ordered NaSbTe0.5Se1.5 (Pm, monoclinic) by HSE06@PBE → calculated energy gap 1.23 eV
ordered In0.5Ga0.5Se0.75Te0.25 (P3m1, trigonal) by LDA (VWN) → calculated energy gap 0.00 eV
SnSSe (P21/m, monoclinic) by r2SCAN meta-GGA → calculated energy gap 0.92 eV [observed: SnSSe (alloy, P-3m1): band gap 1.59 eV (nanostructure, diffuse reflectance)]
TlI-type silver(I) chloride by PBE0@PBE → calculated energy gap 2.52 eV [observed: AgCl (Fm-3m): band gap 3.2 eV (298 K)]
AuGaCl4 (C2/m, monoclinic), on the lattice of AuAlCl4 by PBEsol+D3 → calculated energy gap 1.40 eV
corundum-type indium(III) oxide (R-3c, rhombohedral), +1% biaxial strain in the (0001) plane by HSE06@PBE → calculated energy gap 2.59 eV [observed: unstrained In2O3 (corundum (α), R-3c): optical gap 3.7 eV]
CdPbS2 (P-4m2, tetragonal) by DFT (PBE) → calculated energy gap 1.14 eV
ordered Rb0.5K0.5AsF6 (P-1, triclinic), +1.6% biaxial strain in the (001) plane, other dimensions held by HSE06@PBE → calculated energy gap 7.76 eV
TiSiO4 (titanium orthosilicate) (Cmmm, orthorhombic), -1% uniaxial strain along [001] by TASK → calculated energy gap 1.91 eV
CaTi4O8 (R-3m) by optB88-vdW → calculated energy gap 0.00 eV
Mg2AsI (P3m1, trigonal), -2.25% biaxial strain in the (10-10) plane by DFT (PBEsol) → calculated energy gap 1.53 eV
GeBiSbTe4, sheet by HSE06@PBE → calculated energy gap 0.76 eV
YGe2SbSe5 (P3m1, trigonal) by rev-vdW-DF2 → calculated energy gap 0.68 eV
2H-PbI2 (P-3m1), -1.2% biaxial strain in the (0001) plane by HSE06@PBE → calculated energy gap 2.80 eV [observed: unstrained PbI2 (P-3m1): band gap 2.5 eV (earlier measurements by other methods)]
LiInO2 (lithium indium oxide) (R-3m, rhombohedral), +0.75% uniaxial strain along [0001] by HSE06@PBE → calculated energy gap 3.88 eV [observed: LiInO2 (I41/amd): optical gap 4.0 eV (from a Tauc plot, at an unstated temperature, by diffuse reflectance, on a powder)]
TiPdS4 (P2/m) by HSEsol (remark: doubtful: the step to a band edge, which was taken from another method's bands, may not hold here) → calculated energy gap 0.39 eV